Computed values

Formula, Space group, Functional, Result, experiment
LiBeSb, "P4/nmm, No. 129", DFT (PBEsol), formation energy per atom -0.23 eV atom⁻¹, -
MgAg2Cd, "Fm-3m, No. 225", DFT (PBEsol), cell parameter a 6.585 Å; mass density 8.197 g/cm3; mean NN distance 2.852 Å, a = 6.639 Å (diffraction)